| crystal | space group | system | theory | remark | result | experiment |
|---|---|---|---|---|---|---|
| Pd$_3$CuAu$_2$In$_6$ | R$\bar{3}$ | - | LDA | - | formation enthalpy -0.32 eV per atom | - |
| zinc blende ZnS | - | ε$_{biax}$ = +0.5% in the (111) plane | Stillinger-Weber (force field) | - | strain-induced change in total energy 0.301 meV per atom; mean in-plane stress σ$_∥$ (positive = tensile) 0.477 GPa | - |
| In4P3Sb | Amm2 | - | optB86b-vdW | doubtful: it includes the strain energy of another functional's geometry | formation enthalpy -0.12 eV per atom | - |
| Ca3SiO | Imma | +2% biaxial strain in the (001) plane, other dimensions held | PET-MAD-S 1.6 (machine-learned potential) | - | strain-induced change in total energy 7.962 meV per atom; mean in-plane stress σ$_∥$ (positive = tensile) 2.924 GPa | - |
| NdPdGa$_6$ | P4/mmm | - | HSEsol | - | magnetic moment 0.45 μB/atom | - |
| tetragonal HfO$_2$ | - | -1% strain applied along the [110] axis | LDA | - | calculated minimum vertical band gap 4.580 eV | unstrained HfO2 (monoclinic, P21/c): smallest direct gap = 5.61 eV (powder, 300 K, diffuse reflectance) |
| In$_2$Sb$_2$TeSe$_5$ | Pm | - | PBEsol+D3 | - | orientationally averaged effective hole mass (harmonic average) 0.345 m₀ | - |
| Pb$_2$Sn$_2$Te$_2$SSe | Cm | - | GGA-PBEsol | - | formation enthalpy -0.39 eV per atom | - |
| MgHg$_3$ZnTe$_5$ | R3m | - | HISS | - | calculated minimum vertical band gap 0.862 eV | - |
| chalcostibite CuSbS$_2$ | - | (001) biaxial strain, ε$_∥$ = -1.5%, ε$_⊥$ = 0 | r²SCAN | - | mean nearest-neighbour distance 2.315 Å; shortest Cu nearest-neighbour distance 2.266 Å; maximum first-shell Cu–neighbour separation r$_{max}$ 2.292 Å | - |
| Zr$_3$TiCo$_4$Si$_4$ | I4mm | - | PBEsol+DMFT | - | highest long-lived on-site d-electron moment in the paramagnetic (PM) phase 0.208 μB; largest unscreened (instantaneous) d-shell local moment 1.616 μB; quasiparticle mass enhancement 1.199 | - |
| TaNbSi$_2$P$_2$ | P4mm | - | HSE | - | calculated E$_g$ 0.00 eV | - |
| β-BeO | - | - | r²SCAN | - | formation enthalpy -3.00 eV per atom | BeO (P63mc): formation enthalpy = -145 kcal/mol, or -3.14 eV/atom (298 K) |
| Cr$_2$CSn | P6$_3$/mmc | - | MS1 | doubtful: it includes the strain energy of another functional's geometry | formation enthalpy 0.17 eV per atom | - |
| CdSe | Fm$\bar{3}$m | - | vdW-DF-cx | - | average volume per atom 23.0 Å^3/atom | CdSe (P63mc): volume = 28.05 Å³/atom (diffraction) |
| TaIr$_5$ | Cmmm | ε$_{biax}$ = -0.75% in the (001) plane | SevenNet-0 (machine-learned potential) | - | strain-induced change in total energy 1.485 meV per atom; mean in-plane stress σ$_∥$ (positive = tensile) -2.136 GPa | - |
| β-cristobalite SiO$_2$ | I$\bar{4}$2d | - | HSE | - | calculated minimum vertical band gap 7.709 eV | SiO2 (P42/mnm): optical gap = 8.75 eV (single crystal, 290 K, optical absorption threshold) |
| PtGe$_2$ | Fm$\bar{3}$m | - | LDA | doubtful | DOS within ~0.4 eV of E$_F$ 0.396 states/eV per atom | - |
| Fe$_2$Pd$_3$Au | P4/mmm | - | r2SCAN+rVV10 | - | magnetic moment 1.22 μB/atom | - |
| Rh$_3$Pd$_3$Zn$_3$InGa$_2$ | Cmm2 | under an applied pressure of 8 GPa | HSEsol | - | DOS within ~0.4 eV of E$_F$ 0.235 states/eV per atom | - |
| Sr$_2$Cu$_2$PAs | P$\bar{6}$m2 | - | GGA-PBEsol | without LO-TO splitting | highest phonon wavenumber at q = 0 (without LO–TO splitting) 249 1/cm | - |
| 2H-barium nickelate | - | ε_[0001] = -3%, uniaxial | OFR2 | - | average volume per atom 12.7 Å^3/atom | unstrained BaNiO3 (P63/mmc): volume = 13.20 Å³/atom (diffraction) |
| ZrTiN$_2$O | C2/m | - | SevenNet-0 (machine-learned potential) | without LO-TO splitting | highest phonon wavenumber at q = 0 (without LO–TO splitting) 593 1/cm | - |
| Ba$_2$SrTl$_2$AsP$_3$ | Cm | - | SevenNet-0 (machine-learned potential) | - | G$_H$ 10.58 GPa; modulus of elasticity (Hill average) 28.70 GPa; Poisson's ratio (Hill) 0.356; longitudinal wave speed c$_L$ in a polycrystal 2.839 km/s; transverse sound velocity v$_t$ of the polycrystalline aggregate 1.340 km/s; Debye temperature from elastic wave velocities 145.4 K | - |
| Ta$_3$MoW$_4$ | P4/mmm | - | r²SCAN | - | mass density 17.26 g/cm^3; mean nearest-neighbour distance 2.767 Å; lattice parameter a 3.203 Å; cell length c 12.88 Å; mean Mo-site bond distance (CN = 8) 2.745 Å | - |
| In3Au3AlAs7 | R3m | - | MACE-MPA-0 (machine-learned potential) | - | elastic stiffness c44 10.12 GPa; Poisson's ratio (Hill) 0.386; longitudinal wave speed c$_L$ in a polycrystal 3.416 km/s; transverse sound velocity v$_t$ of the polycrystalline aggregate 1.472 km/s; Debye temperature from elastic wave velocities 165.2 K | - |
| Na$_2$MnSnSTe$_3$ | Cm | - | vdW-DF | - | DOS within ~0.2 eV of E$_F$ 0.222 states/eV per atom; spin polarization around the Fermi energy -7.78 %; largest atomic spin magnetic moment 3.936 μB | - |
| AgAuS | P2$_1$/m | - | r2SCAN+D3(BJ) | - | shortest Ag nearest-neighbour distance 2.514 Å; maximum first-shell Ag–neighbour separation r$_{max}$ 2.514 Å | - |
| Al$_2$AsSb | P3m1 | - | PET-MAD-S 1.6 (machine-learned potential) | - | minimum optical phonon frequency ω$_{min}$ at the Γ point (imaginary modes negative) 64.13 1/cm; directionally averaged lattice thermal conductivity κ$_L$ at 300 K 36.49 W/m-K; in-plane (⊥ c) lattice thermal conductivity at 300 K 38.66 W/m-K; lattice thermal conductivity in the c direction at 300 K 32.16 W/m-K; direction-averaged lattice contribution to the thermal conductivity at 300 K with every element isotopically pure 37.21 W/m-K | - |
| CaGa$_2$Se$_4$ | P$\bar{4}$2m | - | r²SCAN | - | electron effective mass 0.21 m₀ | - |
| chalcopyrite AgInSe2 | I-42d | - | optPBE-vdW | - | average volume per atom 29.4 Å^3/atom | volume = 27.27 Å³/atom (diffraction) |
| InVO$_2$ | R$\bar{3}$m | +3% shear, axes [0001] and [1$\bar{1}$00] | GGA-PBEsol | - | minimum optical phonon frequency ω$_{min}$ at the Γ point (imaginary modes negative) 51.09 1/cm | - |